Simulation summary

Ni2Se3 (space group R-3c), (0001) surface, 10.4 Å film by hybrid DFT (HSE06) => work function 5.12 eV
TiRh5Ga4 (space group P4/mmm), (101) surface, 11.5 Å film by r²SCAN+D3(BJ)-ATM => density of states within about 0.2 eV of the Fermi level 0.501 states/eV per atom
SrMg₅TeSe₅ (space group P1) by PET-OMAD-S+D3(BJ) (machine-learned potential) => bulk modulus 60 GPa
MgZn₅Se₄Te₂ (space group P31m), (101̄0) surface, thickness t = 12.4 Å by DFT (r2SCAN) => surface energy 0.30 J/m²
Sc₂Rh₆B (space group Fm3̄m), (111) surface, thickness t = 13.7 Å by r²SCAN+SOC => work function 4.60 eV
BaFeSi3 (space group I4mm), (100) surface, 6.4 Å film by HISS (remark: doubtful) => work function 3.31 eV
CaPd4Ge2 (space group P42/mnm) by r²SCAN-L => density of states within about 0.4 eV of the Fermi level 0.454 states/eV per atom
zinc oxide (ZnO) (space group R3m), (112̄0) surface, thickness t = 4.8 Å by r²SCAN+D3(BJ)-ATM => electron affinity 4.09 eV [expt.: ZnO (P63mc): electron affinity 4.38 eV ((11-20) face)]